Calculated properties

zinc and titanium co-doped zinc blende AlN, 25 at.% Zn and 25 at.% Ti on the cation sublattice (σ = 0, single SQS configuration, Al24Zn12Ti12N48) was studied in DFT-LDA (remark: not checked against measurements), where its lattice constant a equals 4.433 Å.
wurtzite AlN with La on 4.17% of the cation sites (stress-free, one quasi-random Al46La2N48 cell) was studied in HSE06 hybrid DFT (remark: not checked against measurements), where its lattice constant a equals 3.140 Å and its lattice constant c equals 5.024 Å.
ScIrGe [#62] (lattice parameters b < a < c) was studied in r2SCAN meta-GGA, where its lattice constant a equals 6.492 Å, its lattice constant b equals 4.132 Å and its lattice constant c equals 7.451 Å. Experiment gives it a = 6.453 Å (Guinier powder X-ray diffraction, on the paper's own axes).
Within DFT-LDA, wurtzite AlN alloyed with Cr at 41.7% of the cation sites (σ = 0, single SQS configuration, Al28Cr20N48) (remark: not checked against measurements; an electronic state is unsure) is found to have a lattice constant a of 3.093 Å and a lattice constant c of 4.938 Å.
Ruddlesden-Popper Sr3Ti2O7 ((001) film at -3% biaxial strain, space group Ccce, the ideal Ruddlesden-Popper cell's axes a ≤ b) was studied in r2SCAN+rVV10 (remark: not checked against measurements), where its lattice constant a equals 3.774 Å, its lattice constant b equals 3.774 Å, its lattice constant c equals 20.846 Å, its volume per formula unit equals 148.44 Å³ and its mean bond angle at the anions that join octahedra equals 168.9 degrees.
rock salt ZnO with Mg on 8.33% of the cation sites (stress-free, one quasi-random Zn44Mg4O48 cell) was studied in DFT-LDA (remark: not checked against measurements), where its lattice constant a equals 4.208 Å.
layered hexagonal (held flat) Al0.75Sc0.25N with compensating vacancies on 4.17% of the cation sites and compensating vacancies on 4.17% of the N sites (σ = 0, single SQS configuration, Al34Sc12N46) was studied in r2SCAN+rVV10, where its lattice constant a equals 3.393 Å and its lattice constant c equals 4.274 Å.
Pt2CuIn [#123] was studied in RPBE, where its lattice constant a equals 4.107 Å and its lattice constant c equals 3.854 Å.
rutile TiO2 ((101) film clamped to the lattice of RuO2, space group P21/c, the ideal rutile cell's axes) was studied in DFT-LDA (remark: not checked against measurements), where its lattice constant a equals 4.580 Å, its lattice constant b equals 4.430 Å, its lattice constant c equals 2.930 Å, its volume per formula unit equals 29.72 Å³ and its largest deviation of a cell angle from 90° equals 1.0 degrees.
lithium- and silicon-codoped wurtzite AlN, with 4.17% and 8.33% of cation sites occupied, respectively (σ = 0, single SQS configuration, Al42Si4Li2N48) was studied in r2SCAN meta-GGA (remark: not checked against measurements), where its lattice constant a equals 3.099 Å and its lattice constant c equals 4.961 Å.
Within DFT (PBEsol), wurtzite AlN alloyed with Gd at 33.3% of the cation sites ((0001) film, -1% epitaxial strain, one Al32Gd16N48 SQS supercell) (remark: not checked against measurements) is found to have a lattice constant a of 3.321 Å and a lattice constant c of 5.276 Å.
polar orthorhombic (Pca21) ZrO2 with Al on 6.25% of the cation sites and compensating vacancies on 1.56% of the O sites ((111) film at 0% biaxial strain, one quasi-random Zr30Al2O63 cell) was studied in r2SCAN+rVV10 (remark: not checked against measurements), where its lattice constant a equals 5.264 Å, its lattice constant b equals 5.045 Å and its lattice constant c equals 5.059 Å.
Within HSE06 hybrid DFT, wurtzite Al0.75Sc0.25N in which Zn replaces 8.33% of the cations and O replaces 8.33% of the anions (σ = 0, single SQS configuration, Al32Sc12Zn4N44O4) (remark: not checked against measurements) is found to have a lattice constant a of 3.230 Å and a lattice constant c of 5.016 Å.
polar orthorhombic (Pca21) ZrO2 with La on 6.25% of the cation sites and F on 3.12% of the anion sites (σ = 0, single SQS configuration, Zr30La2O62F2) was studied in DFT (PBEsol) (remark: not checked against measurements), where its lattice constant a equals 5.292 Å, its lattice constant b equals 5.094 Å and its lattice constant c equals 5.118 Å.
Within DFT-LDA, Al-doped rutile TiO2 with 2 Al replacing Ti and 1 O vacancy per 16 formula units (lowest-energy configuration found, (101) film coherently strained to RuO2, space group P1, ideal rutile axes) (remark: not checked against measurements; the rutile cell can't hold a distortion that may lower it; for one orientation of the dopants) is found to have a lattice constant a of 4.565 Å, a lattice constant b of 4.430 Å, a lattice constant c of 2.923 Å, a volume per formula unit of 29.56 Å³ and a largest deviation of a cell angle from 90° of 1.0 degrees.
strontium- and zirconium-codoped wurtzite AlN, with 25% and 25% of cation sites occupied, respectively (σ = 0, single SQS configuration, Al24Sr12Zr12N48) was studied in HSE06 hybrid DFT (remark: not checked against measurements), where its lattice constant a equals 3.468 Å and its lattice constant c equals 5.262 Å.
wurtzite GaN alloyed with La at 16.7% of the cation sites ((0001) film, +1% epitaxial strain, one Ga40La8N48 SQS supercell) was studied in r2SCAN meta-GGA (remark: not checked against measurements), where its lattice constant a equals 3.355 Å and its lattice constant c equals 5.306 Å.
Within DFT (PBEsol), calcium- and hafnium-codoped wurtzite GaN, with 16.7% and 16.7% of cation sites occupied, respectively (σ = 0, single SQS configuration, Ga32Ca8Hf8N48) (remark: not checked against measurements) is found to have a lattice constant a of 3.349 Å and a lattice constant c of 5.290 Å.
Within r2SCAN meta-GGA, NiCuSb2 [P-3m1] is found to have a lattice constant a of 4.063 Å and a lattice constant c of 5.1103 Å. When it is measured, a = 4.051, c = 5.138 Å (diffraction).
zinc- and hafnium-codoped wurtzite AlN, with 8.33% and 8.33% of cation sites occupied, respectively ((0001) film, -3% epitaxial strain, one Al40Zn4Hf4N48 SQS supercell) was studied in r2SCAN meta-GGA (remark: not checked against measurements), where its lattice constant a equals 3.071 Å and its lattice constant c equals 5.116 Å.
Within r2SCAN+rVV10, Al0.67Sc0.33N in the NaCl (B1) structure containing 2.08% lanthanum on the metal sites (σ = 0, single SQS configuration, Al31Sc16LaN48) (remark: not checked against measurements) is found to have a lattice constant a of 4.252 Å.
layered hexagonal phase of Al0.75Sc0.25N with a lanthanum cation fraction of 8.33%, constrained to stay flat (epitaxially strained to the (0001) plane of the wurtzite phase at -2% biaxial strain, single Al32Sc12La4N48 SQS) was studied in DFT (PBEsol) (remark: not checked against measurements), where its lattice constant a equals 3.231 Å and its lattice constant c equals 4.721 Å.
Within r2SCAN meta-GGA, zinc- and hafnium-codoped wurtzite AlN, with 16.7% and 16.7% of cation sites occupied, respectively ((0001) film, -3% epitaxial strain, one Al32Zn8Hf8N48 SQS supercell) (remark: not checked against measurements) is found to have a lattice constant a of 3.122 Å and a lattice constant c of 5.195 Å.
Within DFT-LDA, Be-doped rock-salt MgO (5 Be replacing Mg in 16 formula units) (single quasirandom supercell with P1 symmetry at zero stress, pseudocubic axes a, b, c from shortest to longest) (remark: not checked against measurements) is found to have a lattice constant a of 3.987 Å, a lattice constant b of 4.140 Å, a lattice constant c of 4.239 Å, a volume per formula unit of 17.48 Å³ and a largest deviation of a cell angle from 90° of 1.7 degrees.